First-principles data

rigid-ion Morse (force field) run on alpha-quartz SiO2 in P3_221 finished: volume per atom = 12.7 Å³ per atom [observed: volume = 12.55 Å³/atom (diffraction)]
GGA-PBE run on Cd1 O3 Zn2 (100) surface in C2, 15.3 Å film finished: VBM depth below vacuum = 5.63 eV